Simulation summary

[DFT-r2SCAN] monoclinic platinum palladium fluoride PtPdF₅ (space group C2/c, No. 15), Ir substituting for Pt, 1/4 substitution (remark: doubtful): total magnetic moment per cell = 0.783 Bohr magnetons
[DFT-PBEsol] RhAu₄ intermetallic, (101) surface slab, around 10 Å thick, {531} surface in the parent cubic setting: a = 4.922 Å, b lattice parameter = 4.922 Å, average distance from each atom to its closest neighbor = 2.757 Å, vertical distance between the top and bottom atoms = 9.256 Å
[PET-OMat-S (machine-learned potential)] rhombohedral lanthanum bismuth sulfide La₂BiS (space group R3̄m, No. 166): wavenumber of the lowest-lying optical phonon at the Brillouin zone centre (negative if imaginary) = 90.05 cm-1
[MACE-MPA-0 (machine-learned potential)] MgAg2GeO4 (space group I-4), Au substituting for Mg, 1 in 4: energy of substitution = 6.3 eV
[r2SCAN+SOC] monoclinic Pd₂Au₆Al intermetallic (space group C2/m, No. 12), (1 0 0) face, 21.1 Å thick film: workfunction = 5.0 eV
[PBEsol+D3(BJ)] (1 0 0) orthorhombic Al₂PAs surface (space group Pmn2₁, No. 31), 7.9 Å thick film (remark: doubtful: it includes the strain energy of another functional's geometry): surface energy = 1.1 J m-2
[DSH] orthorhombic magnesium zinc oxide MgZn₂O₃ (space group Amm2, No. 38): calculated largest energy gap near the Fermi level = 4.404 eV, calculated occupied-unoccupied gap = 4.404 eV [measured: MgZn2O3 (alloy, P63mc): band gap = 3.99 eV (film, optical transmission)]
[DFT-r2SCAN] Na2SiTeO6 (space group R3), neutral Si-on-Te antisite, 40-atom cell, from the pure elements: formation energy E_f = -1.2 eV